DFT-r2SCAN run on Cu3AsSeS3 [R3m] finished: volume = 19 Å³/atom
r²SCAN+D3(BJ)-ATM+SOC run on trigonal MgScCu2Ga2 [P-3m1, #164] finished: volume = 16 Å³/atom
B1WC run on cubic Ba2ZnSeO6 [Fm-3m, #225] finished: volume = 12 Å³/atom
DFT (LDA) run on Ba2SrCaS4 [Cmmm] finished: volume = 28 Å³/atom
DFT-HSE06 run on C11b molybdenum digermanide finished: volume = 15 Å³/atom [experiment: MoGe2 (Pnma): volume 15.65 Å³/atom (diffraction)]
DFT-PBEsol run on monoclinic InMoO4F [C2/m, #12] finished: volume = 18 Å³/atom
SevenNet-0+D3(BJ) (machine-learned potential) run on B4 magnesium selenide, +1.5% uniaxial strain along [11-20] finished: volume = 26 Å³/atom
DFT-PBEsol run on cubic CoPd3Si8 [Pm-3m, #221] finished: volume = 15 Å³/atom
PET-MAD-S 1.6 (machine-learned potential) run on orthorhombic TaW3Nb2 [Cmm2, #35] finished: volume = 17 Å³/atom
DFT-PBEsol run on trigonal Cu2Pt3 [P-3m1, #164] finished: volume = 15 Å³/atom
MS2 run on tetragonal TiHfGa6 [P4/mmm, #123] finished: volume = 16 Å³/atom
DFT-r2SCAN run on rhombohedral BiAlO3 finished: volume = 11 Å³/atom
r²SCAN+SOC run on triclinic NbMo4 [P-1, #2] finished: volume = 16 Å³/atom
DFT-r2SCAN run on tetragonal AuZn4 [I4/mmm, #139] finished: volume = 15 Å³/atom
DFT-r2SCAN run on trigonal CaMn2As2 [P-3m1, #164] (remark: not the ground state) finished: volume = 22 Å³/atom
DFT (LDA) run on monoclinic In2Ga4AsP3Sb2 [C2, #5] finished: volume = 24 Å³/atom